Simulation summary

Calculations on BaFe2S3 [Amm2] with r2SCAN yield a computed VBM–CBM gap of 1.13 eV. Experimentally, BaFe2S3 (Cmcm) has a band gap of 0.16 eV (Arrhenius fit of resistivity).
With DD-r2SCANH with spin-orbit coupling, we obtain for Zr2HgO4F2 [C2/m, monoclinic] a computed VBM–CBM gap of 6.12 eV.
With r2SCAN, we obtain for the lithium rhenium phosphide Li2ReP [P4/nmm, tetragonal] a computed VBM–CBM gap of 0.00 eV.
With HSE06, we obtain for the potassium platinum telluride KPt2Te3 [R-3m, rhombohedral] a computed VBM–CBM gap of 0.95 eV.
Calculations on hedenbergite (FeCaSi2O6) with PBE yield a computed VBM–CBM gap of 0.28 eV.
Calculations on Be2SiC2 [P42/nmc] with PBE yield a computed VBM–CBM gap of 0.85 eV.
Calculations on the cesium cadmium antimonide CsCdSb [P4/nmm, tetragonal] with HSE06 yield a computed VBM–CBM gap of 0.00 eV.
Calculations on BeB2S4 [I-4, tetragonal] with HSEsol yield a computed VBM–CBM gap of 3.12 eV.